Task: estimate the GGA-PBE result for Ni2F5 (C2/c).
Answer: density 4.30 g/cm³, energy above competing phases 56 meV/atom, cohesive energy 3.77 eV/atom and states at Fermi level 0.55 per eV per atom

Q: What does vdW-DF-cx give for TeSe2 (P-3m1)?
A: The calculated band gap of a free layer is 0.54 eV.

Task: estimate the r²SCAN result for WBaON2 (Cmc2_1).
Answer: energy of formation -1.55 eV per atom

Q: What does r²SCAN give for ThPt3B (P4mm)?
A: The shear modulus is 70 GPa and the Young's modulus is 188 GPa.

Q: What does r2SCAN+rVV10 give for LuBiTeS2 (R3m)?
A: The energy of formation is -1.27 eV per atom.

In the lab, Ni2Sc (Fd-3m) shows a formation enthalpy of -129 kJ/mol (give or take 0.024, by direct synthesis calorimetry).
Task: estimate the r²SCAN result for Ni2Sc (Fd-3m).
Answer: energy of formation -0.49 eV per atom

Q: What does r2SCAN+rVV10 give for Ta2O4ICl (C2/m)?
A: The volume is 17.9 Å³ per atom.

In the lab, GaMnSr2O5 (Ima2) shows an ordered moment of 3.16 μB (for Mn, neutron powder diffraction).
Q: What does r²SCAN give for GaMnSr2O5 (P1)?
A: The largest atomic moment is 3.17 μB, the magnetisation is 0.00 T and the lead of parallel spins over the best other order is -2 meV per magnetic atom.

Q: What does r²SCAN give for CaTeO3 (P2_1)?
A: The calculated least direct gap is 3.59 eV.

Task: estimate the r2SCAN+rVV10 result for RbAgTe2 (I4/mmm).
Answer: energy of formation -0.58 eV per atom

Q: What does r²SCAN give for Ta4Rh3B3 (Pm-3m)?
A: The density is 12.83 g/cm³, the energy above competing phases is 532 meV/atom, the cohesive energy is 6.93 eV/atom and the states at Fermi level is 0.52 per eV per atom.

Task: estimate the r²SCAN result for Gd2Lu3Pb3 (P63/mcm).
Answer: energy of formation -0.61 eV per atom

Q: What does r2SCAN+D4 give for CuLiSbO4 (P2/c)?
A: The calculated band gap is 1.74 eV.

Q: What does r²SCAN give for SnCo4Ti2Si (R-3m)?
A: The net moment is 0.50 μB per atom.

Q: What does HSE give for Ca3PCl3 (Pm-3m)?
A: The calculated least direct gap is 2.75 eV.

Q: What does r2SCAN+U+rVV10 give for K2NiCoCl6 (P21/m)?
A: The volume is 22.3 Å³ per atom.

Q: What does HSE give for Al2ClF5 (Cmcm)?
A: The calculated least direct gap is 5.40 eV.

Q: What does r²SCAN give for Cs2SiF6 (Fm-3m)?
A: The density is 3.86 g/cm³, the energy above competing phases is -87 meV/atom and the cohesive energy is 4.69 eV/atom.

Q: What does r2SCANh give for Hf4Lu2O11 (Cm) (spin polarization neglected)?
A: The volume is 11.8 Å³ per atom.

Q: What does r2SCAN+U+rVV10 give for MnAgYBr6 (Pnn2)?
A: The density is 4.72 g/cm³ and the energy above competing phases is 32 meV/atom.

Q: What does r²SCAN give for RuMn2Br7 (C2/m)?
A: The volume is 28.6 Å³ per atom.

Task: estimate the HSE result for Sn3SrCs4Se9 (R3).
Answer: calculated band gap 2.63 eV

Q: What does r²SCAN give for ordered CsI0.75Cl0.25 (P4/mmm)?
A: The net moment is 0.00 μB per atom.

Task: estimate the r2SCAN+U result for Ni3K2F9 (P-3m1).
Answer: largest atomic moment 1.60 μB, magnetisation 0.32 T, size of the spin polarisation at Fermi level 100 % and lead of parallel spins over the best other order 37.2 meV per magnetic atom

Q: What does r2SCAN+rVV10 give for EuPbO2Cl (Cmcm)?
A: The net moment is 1.20 μB per atom.

Task: estimate the GGA-PBE result for CeSc2In (P4/mmm).
Answer: largest atomic moment 0.68 μB, magnetisation 0.00 T, size of the spin polarisation at Fermi level 0.0 % and lead of parallel spins over the best other order -2 meV per magnetic atom

Task: estimate the r2SCAN+rVV10 result for BaGeTeO6 (P-6c2).
Answer: volume 14.5 Å³ per atom

Q: What does r²SCAN give for CoCu2Ga6 (I4/mmm)?
A: The net moment is 0.00 μB per atom.

Task: estimate the GGA-PBE result for RbSbF6 (P6_3mc).
Answer: net moment 0.00 μB per atom

Task: estimate the GGA-PBE result for Pt5Lu3Si (P-62m).
Answer: density 15.26 g/cm³, energy above competing phases 28 meV/atom, cohesive energy 6.14 eV/atom and states at Fermi level 0.47 per eV per atom

Q: What does r2SCAN+D4 give for Th2SbON (I-4m2)?
A: The energy of formation is -2.50 eV per atom.

Q: What does HSE give for ZnAl3ZrN5 (P3m1)?
A: The calculated least direct gap is 1.26 eV.